DFT results

| crystal | symmetry | system | method | remark | atomic volume [Å³ per atom] | experiment |
|---|---|---|---|---|---|---|
| stannite-type Cu$_{2}$CdSnSe$_{4}$ | - | -2.4% isotropic strain within the (001) plane | DFT-r2SCAN | - | 24 | unstrained Cu2CdSnSe4 (I-42m): volume 24.26 Å³/atom (diffraction) |
| A15 V$_{3}$Ge | Pm-3n | - | AM05 | - | 13 | volume 13.55 Å³/atom (diffraction) |
| Sr2FeCuO6 | Fm-3m | +1.2% uniaxial strain along [111] | DFT-PBEsol | - | 11 | - |
| Sc2LuAlO6 | P-6m2 | at 1.5 GPa | DFT-PBEsol | - | 12 | - |
| Sb2AlFeO6 | Pmm2 | - | DFT-PBEsol | not the ground state | 12 | - |
| Li$_{7}$TaO$_{6}$ | R3 | - | r²SCAN+SOC | - | 9 | - |
| monoclinic WP$_{2}$ | - | at 3 GPa | DFT-PBE | - | 15 | WP2 (C2/m) at ambient pressure: volume 14.60 Å³/atom (diffraction) |
| YGaN$_{2}$ | R-3m | - | DFT (LDA) | - | 12 | - |
| Mo$_{3}$Ni$_{2}$Si$_{10}$ | I4/mmm | - | PET-OMat-S (machine-learned potential) | - | 15 | - |
| WMoS$_{4}$ | Pm | - | PBE+D3(BJ) | - | 18 | - |
| NaLaSn2O6 | I-42m | - | SevenNet-l3i5 (machine-learned potential) | - | 13 | - |
| Pb$_{4}$SnS$_{3}$Se$_{2}$ | I4mm | +1% uniaxial strain parallel to [100] | PET-OMat-S (machine-learned potential) | - | 28 | - |
| HfRuN$_{2}$ | P4/mmm | - | PET-OMat-S (machine-learned potential) | - | 11 | - |
| Li$_{2}$SrTa$_{2}$S$_{7}$ | I4/mmm | at 4 GPa | PET-OMAD-S (machine-learned potential) | - | 18 | - |
| Y$_{2}$InN$_{3}$ | C2/c | - | DFT-PBE | - | 14 | - |
| quaternary Heusler MnCoNiSn | - | - | SevenNet-l3i5 (machine-learned potential) | - | 14 | - |
| ZrWO$_{5}$ | Pm | - | CHGNet 0.3.0 (machine-learned potential) | - | 14 | - |
| BaSrHfSnO$_{6}$ | Pmmm | - | MACE-MPA-0 (machine-learned potential) | - | 14 | - |
| α-Sr$_{3}$P$_{2}$O$_{8}$ | R-3m | +1% uniaxial strain parallel to [11-20] | LAK | - | 13 | unstrained Sr3P2O8 (R-3m): volume 12.69 Å³/atom (diffraction) |
| Ni$_{3}$Cu$_{3}$InBi | Pm | +0.5% isotropic strain within the (001) plane | DFT-PBEsol | - | 14 | - |
| Co$_{3}$Sn$_{2}$S$_{2}$ | R-3m | (0001)-layered antiferromagnetic order | vdW-DF-cx | - | 15 | Co3Sn2S2 (R-3m): volume 15.54 Å³/atom (diffraction) |
| orthorhombic RuTe$_{2}$ | - | +1.2% uniaxial strain parallel to [100] | PBE+rVV10L | - | 23 | unstrained RuTe2 (Pnnm): volume 22.66 Å³/atom (diffraction) |
| NbVN$_{2}$ | P-6m2 | - | DFT-PBE | - | 10 | - |
| Sb2SeTe2 | R3m | +1.6% biaxial strain in the (0001) plane | PET-OMat-S+D3(BJ) (machine-learned potential) | - | 30 | unstrained Sb2SeTe2 (R-3m): volume 30.32 Å³/atom (302 K, diffraction) |
| Zr$_{3}$GeO$_{8}$ | Pmmm | +1% uniaxial strain parallel to [010] | DFT-r2SCAN | - | 12 | unstrained Zr3GeO8 (I-42m): volume 10.91 Å³/atom (diffraction) |
| AgIn | P4/mmm | +1.2% isotropic strain within the (001) plane | PET-OMat-S (machine-learned potential) | - | 21 | - |
| NbMoCo$_{6}$ | P-6m2 | - | SevenNet-l3i5 (machine-learned potential) | - | 12 | - |
| LaCuAl$_{3}$ | I4mm | - | DFT-PBE | - | 20 | - |
| HfGeO$_{4}$ | P-4m2 | - | DFT-r2SCAN | - | 10 | HfGeO4 (I41/a): volume 10.34 Å³/atom (diffraction) |
| rock-salt MgS | - | - | DFT-PBEsol | - | 17 | volume 17.61 Å³/atom (diffraction) |
| InBN$_{2}$ | P-6m2 | - | rev-vdW-DF2 | - | 12 | - |
| IrNiGe$_{2}$ | Pmn2$_{1}$ | -2% isotropic strain within the (001) plane | DFT-PBEsol | - | 14 | - |